* Ag1 Ba2 Cu1 (space group P4/mmm): PET-MAD-S 1.6 (machine-learned potential) C44 11.26 GPa, ν (Hill average) 0.322, longitudinal sound velocity vl (polycrystalline) 2.838 km s⁻¹, speed of sound (shear waves, polycrystal) 1.456 km s⁻¹, Debye temperature from elastic constants 153.6 K
* Ag2 B1 Ga1 S1 Se3 (space group P1): r2SCAN mean atomic volume 21 Å³/atom
* Ca2TeF2 (space group Fmmm): r2SCAN direction-averaged optical dielectric constant 4.564, directionally averaged long-wavelength refractive index 2.136
* Mn3PdAs (space group P-4m2): HSE06 magnetization M 0.0 μB/atom
* PdSiS3 (space group C2/m): HSE06 calculated bandgap 2.3 eV
* Ga1 Pt5 (space group C2/m): PBEsol lowest zone-center optical phonon frequency (negative if imaginary) 44.58 cm-1
* F6 Mg1 Si1 (space group Fm-3m): HSE06 compression modulus 94 GPa
* HfTiZnIn (space group P4mm), -1.2% biaxial strain in the (001) plane: r2SCAN mean atomic volume 18 Å³/atom
* ilmenite-type ZnSnO3 (space group R-3), +3.6% [0001] uniaxial strain: WC (remark: without LO-TO splitting) highest optical phonon frequency at Γ 589 cm-1
* V4 W1 Zr1 (space group F-43m): optB88-vdW lowest zone-center optical phonon frequency (negative if imaginary) 140.5 cm-1
* Au1 Hf1 Ti1 (space group P4/nmm): SCAN mean atomic volume 18 Å³/atom
* Ti2Pd3 (space group C2/m): MACE-MPA-0 (machine-learned potential) lowest zone-center optical phonon frequency (negative if imaginary) 110.8 cm-1
* As1 Au2 Cs3 K1 P1 (space group Pm): PBE0 mean atomic volume 35 Å³/atom
* W2MoC2Si (space group Amm2): r2SCAN+SOC (remark: doubtful: it includes the strain energy of another functional's geometry) ΔHf 0.0 eV per atom
* ScZrRuFe (space group F-43m), -2.25% biaxial strain in the (001) plane: r2SCAN mean atomic volume 16 Å³/atom
* Cd4 Ge1 O8 Sn1 (space group C2/m), +1.5% (010) biaxial strain: MACE-MPA-0 (machine-learned potential) strain-induced change in total energy 3.701 meV/atom, mean in-plane normal stress in the tension-positive convention 2.848 GPa
* L12 Pt3In, uniaxially strained by +2.25% along [111], zero transverse strain: HSE06 N(E) within ~0.2 eV of EF 0.603 states/eV per atom, Fermi velocity averaged over the Fermi surface 4.898 10⁵ m/s, strain-induced change in total energy 7.731 meV/atom, axial stress under uniaxial loading (tensile positive) 6.742 GPa
* RuPdAs (space group P4/nmm): SOGGA11 N(E) within ~0.2 eV of EF 1.088 states/eV per atom
* InAl3N2As2 (space group P3m1): HISS (remark: without LO-TO splitting) highest optical phonon frequency at Γ 770 cm-1
* Cs2 O3 Pb2 (space group I213): PBEsol highest phonon frequency at q = 0 for the cell used in the calculation 574.5 cm-1
* Br4 Cs1 K2 Rb1 (space group P2/m): AM05 (remark: doubtful: it includes the strain energy of another functional's geometry) ΔHf -1.8 eV per atom
* LaCuAl2Ga (space group Fmm2): HSE06 N(E) within ~0.4 eV of EF 0.250 states/eV per atom, highest phonon frequency at q = 0 for the cell used in the calculation 307.2 cm-1, mixing energy relative to LaCuGa3 and LaCuAl3 in the I4mm structure -39.76 meV/atom
* antiperovskite Sr3NSb (space group Pm-3m): r2SCAN length of lattice vector a 5.194 Å, mass density 4.723 g/cm^3, average distance from each atom to its closest neighbor 2.812 Å, mean interatomic distance between strontium and its 2 nearest neighbouring atoms 2.597 Å [measured: a = 5.173 Å (Guinier powder XRD)]
* Cd1 Hg1 Se4 Zn2 (space group I-4): LDA mean atomic volume 25 Å³/atom